First-principles data

HSE12s+SOC run on α-MoO3 finished: computed direct gap E_g,dir = 1.088 eV; vs measured: MoO3 (orthorhombic alpha-MoO3, Pnma): smallest direct gap 3.2 eV (nanostructure, diffuse reflectance spectroscopy)
PBEsol run on CuHg2BS4 (space group I-4), +0.75% uniaxial strain along [100] finished: computed direct gap E_g,dir = 0.233 eV
r2SCAN0 run on Cd6MgSeTe6 (space group R3m) finished: computed direct gap E_g,dir = 2.526 eV
DD-PBE0 run on Cu2LuLaO2Te2 (space group P4mm) finished: computed direct gap E_g,dir = 1.968 eV